[r2SCAN] Nb8Al16C20F in R3m, no spin: heat of formation = -0.34 eV/atom
[r2SCAN] Tl3HCl4 in Pmn21, no. 31: heat of formation = -0.98 eV/atom
[r2SCAN] CsZn4(BO3)3 in P2/c, no. 13: heat of formation = -2.14 eV/atom
[r2SCAN] Li3YN2 in Ia-3, no. 206: heat of formation = -0.94 eV/atom
[r2SCAN+rVV10] Nb2Fe3Co in P63/mmc, no. 194: heat of formation = -0.05 eV/atom
[r2SCAN+U] BaMg2(PO4)2 in I41/acd, no. 142: heat of formation = -3.04 eV/atom
[HSE06] B1 cadmium oxide: heat of formation = -1.03 eV/atom [experiment: formation enthalpy -258.4 kJ/mol (298 K, Kubaschewski thermochemical tables)]
[HSE06] tin(IV) sulfite (Sn(SO3)2) in Pa-3, no. 205, no spin: heat of formation = -1.25 eV/atom
[r2SCAN] HZO (HfZrO4) in P21, no. 4: heat of formation = -3.75 eV/atom
[r2SCAN] Ni4GeSi3 in P21/m, no. 11: heat of formation = -0.41 eV/atom
[r2SCAN] YbSn in P4/mmm, no. 123: heat of formation = -0.72 eV/atom
[r2SCAN+rVV10] HgCN5H2 in P21/c: heat of formation = 0.11 eV/atom
[r2SCAN+rVV10] Pd2Cu5 in Cmmm, no. 65: heat of formation = -0.10 eV/atom
[r2SCAN+rVV10] La5AuTe4 in I4/mmm: heat of formation = -1.61 eV/atom
[r2SCAN+rVV10] La3NbO4Br6 in P63/m, no. 176: heat of formation = -2.81 eV/atom
[r2SCAN] cubic barium stannate: heat of formation = -2.46 eV/atom
[r2SCAN] Na2UTiO6 in R3: heat of formation = -2.95 eV/atom
[r2SCAN] Y2Zr2N3 in R-3m, no. 166: heat of formation = -1.61 eV/atom
[r2SCAN] Li2Pd5Si in Cmcm: heat of formation = -0.47 eV/atom
[r2SCAN+rVV10] CsCuTeS3 in P213, no. 198: heat of formation = -0.56 eV/atom
[r2SCAN] Li2Ca6Tl in P-62m, no. 189: heat of formation = -0.12 eV/atom
[r2SCAN+rVV10] Nd3NS3 in Pnma, no. 62: heat of formation = -2.25 eV/atom
[MS2] Zr7Pt10 in Cmce, no. 64: heat of formation = -1.11 eV/atom
[r2SCAN] CaZnIn in Pnma, no. 62: heat of formation = -0.47 eV/atom
[r2SCAN] MgWN2 in P63/mmc: heat of formation = -1.07 eV/atom
[HSEsol] CaSb2Te4 in R-3m, no. 166: heat of formation = -0.58 eV/atom
[r2SCAN+rVV10] CoHF3 in P21/c: heat of formation = -1.97 eV/atom
[B3LYP] Ba7MgW8O32 in P1: heat of formation = -2.85 eV/atom
[r2SCANh] SrPtTeO6 in P312: heat of formation = -1.56 eV/atom
[r2SCAN+rVV10] Ir3Ge7-type molybdenum antimonide, no spin: heat of formation = -0.02 eV/atom
[r2SCAN+rVV10] Co2Nb4S13 in C2/m: heat of formation = -0.85 eV/atom
[r2SCAN] La3Y2Mg3 in Immm, no. 71: heat of formation = -0.07 eV/atom